Calculated properties

PBEsol run on rhombohedral Zr2VFe3 (R-3m), at 4 gigapascals finished: average volume per atom = 13.7 Å^3/atom
SevenNet-l3i5 (machine-learned potential) run on orthorhombic In2TaAsO8 (Cmmm) finished: average volume per atom = 12.1 Å^3/atom
HSE06 run on orthorhombic RuCu3 (Cmmm) finished: average volume per atom = 12.4 Å^3/atom
MS-B86bl run on cubic MgNiAgIn (F-43m) finished: average volume per atom = 16.6 Å^3/atom
BLYP run on trigonal PtAu2Cu9 (P-3m1) finished: average volume per atom = 14.2 Å^3/atom
PET-OMat-S (machine-learned potential) run on TiNbMoZn (P4mm), -2% uniaxial strain along [001] finished: average volume per atom = 16.2 Å^3/atom
WC run on tetragonal YTi2InC (P4/mmm) finished: average volume per atom = 17.6 Å^3/atom
r2SCAN-L run on tetragonal RbHCl2 (I4/mcm) finished: average volume per atom = 25.4 Å^3/atom
mBEEF run on tetragonal Ba2SrIn (P4/mmm) finished: average volume per atom = 50.9 Å^3/atom
PET-OMat-S (machine-learned potential) run on trigonal NbWSiC3 (P3m1), (10-10)-plane biaxial strain: -1.6% finished: average volume per atom = 12.4 Å^3/atom
r2SCAN run on monoclinic Ba4SbICl4 (Cm) finished: average volume per atom = 39.0 Å^3/atom
PBEsol run on spinel MgV2O4 (Fd-3m), -0.8% uniaxial strain along [001] (remark: not the ground state) finished: average volume per atom = 10.4 Å^3/atom; vs measured: unstrained MgV2O4 (Fd-3m): volume 10.66 Å³/atom (diffraction)